Compound & Symmetry & System & Functional & Remark & Result & observed \\
\hline
AlAs$_{2}$GaIn$_{2}$Sb$_{2}$ & Pm & - & PET-OMat-S (machine-learned potential) & - & K$_{0}$ 47 GPa & - \\
Na2CuAs & Cmcm & - & B1WC & - & theoretical electronic band gap 1.48 eV & - \\
BiCuZn & Cmcm & - & rVV10 & - & density of electronic states g(E) within roughly 0.2 eV on either side of the Fermi level 0.313 states/eV per atom; G$_{H}$ 17.81 GPa; Hill Young's modulus E$_{H}$ 47.37 GPa; Voigt-Reuss-Hill Poisson ratio ν$_{VRH}$ 0.330 & - \\
cubic gallium antimonide & - & under an applied pressure of 1.5 GPa & DFT-LDA & - & theoretical E$_{g}$^dir 0.273 eV & GaSb (zincblende, F-43m) at ambient pressure: band gap 0.81 eV (4 K) \\
C$_{3}$Si$_{2}$Zr & Pmm2 & - & GGA-PBEsol & - & K$_{0}$ 184 GPa & - \\
CuInPd & C2/m & - & MACE-MPA-0 (machine-learned potential) & - & formation energy per atom -0.27 eV/atom & - \\
HfAu2 & I4/mmm & - & HSE06 hybrid DFT & without LO-TO splitting & highest-frequency Γ mode without LO–TO splitting 149 cm^-1 & - \\
MoNiP$_{2}$ & P6$_{3}$/mmc & - & HISS & - & atomic volume 12.9 Å^3/atom & - \\
HfS$_{2}$Te$_{2}$Zr & Cm & under biaxial strain of +1% in the (100) plane & r2SCAN+D3(BJ) & - & atomic volume 27.5 Å^3/atom & - \\
Y2O2BrI & P4mm, tetragonal & - & rVV10 & without LO-TO splitting & highest-frequency Γ mode without LO–TO splitting 513 cm^-1 & - \\
LaSiTa & P4/nmm & - & mBEEF & - & formation energy per atom -0.49 eV/atom & - \\
GaPtV$_{2}$ & P4/mmm & - & r2SCAN+SOC & - & atomic volume 13.9 Å^3/atom & - \\
Cd3Zn3S2Te4 & Cm & - & AM05 & doubtful: it includes the strain energy of another functional's geometry & formation energy per atom -0.42 eV/atom & - \\
ReV & Pm$\bar{3}$m & - & GGA-PBEsol & - & density of electronic states g(E) within roughly 0.2 eV on either side of the Fermi level 0.482 states/eV per atom; average band velocity magnitude at E$_{F}$ 5.187 10⁵ m/s; G$_{H}$ 150.4 GPa; Hill Young's modulus E$_{H}$ 388.2 GPa; elastic stiffness coefficient c$_{11}$ 542.5 GPa; elastic stiffness coefficient c$_{12}$ 191.7 GPa & - \\
ordered Ga$_{0.2}$Al$_{0.8}$P & I$\bar{4}$m2 & - & r2SCAN meta-GGA & without LO-TO splitting & highest-frequency Γ mode without LO–TO splitting 486 cm^-1 & - \\
AsCLa$_{3}$ & Pm$\bar{3}$m & - & GGA-PBEsol & - & formation energy per atom -0.48 eV/atom & - \\
B3N2P & I-4m2 & at 6 GPa & vdW-DF3-opt1 & - & atomic volume 7.5 Å^3/atom & - \\
Ag$_{3}$CaGa$_{2}$ & Cmmm & - & r2SCAN meta-GGA & - & first-shell Ag bond distance (max.) 3.448 angstrom & - \\
C$_{2}$Hf$_{3}$N$_{2}$Zr & P4mm & in the Hf$_{3}$TiC$_{2}$N$_{2}$ lattice & r2SCAN meta-GGA & - & phonon-limited in-plane resistivity ρ$_{ab}$ at room temperature 9.227 μΩ-cm; c-axis ρ$_{e}$-ph at room temperature 23.10 μΩ-cm; electron-phonon coupling parameter 0.363; mean free path of electrons at room temperature 13.16 nm & - \\
TiAgZnGa & Pmmm & - & HSE12s & - & density of electronic states g(E) within roughly 0.2 eV on either side of the Fermi level 0.426 states/eV per atom; average band velocity magnitude at E$_{F}$ 5.241 10⁵ m/s & - \\
AuPd$_{4}$Sn & C2/m & ε_[001] = -1.5%, uniaxial & GGA-PBEsol & - & theoretical electronic band gap 0.00 eV & - \\
Cs2PbSb2 & Ibam & - & vdW-DF-C09 & - & lowest Γ-point phonon frequency excluding acoustic modes (imaginary reported as negative) 33.27 cm^-1 & - \\
ordered MgSe$_{0.75}$Te$_{0.25}$ & Cm & - & MACE-MPA-0 (machine-learned potential) & - & atomic volume 28.9 Å^3/atom & - \\
LiAg2SbS4 & I-4 & +1% uniaxial strain along [110], other dimensions held & HSE06 hybrid DFT & - & mean distance to the closest neighbouring atom 2.424 angstrom; minimum first-shell coordination distance d$_{min}$ of Sb 2.355 angstrom; first-shell Sb bond distance (max.) 2.356 angstrom & - \\